Calculated properties

- Li2MgPb (Fm-3m): MACE-MPA-0 (machine-learned potential) volume per atom 20 Å3/atom; vs measured: volume 19.49 Å³/atom (diffraction)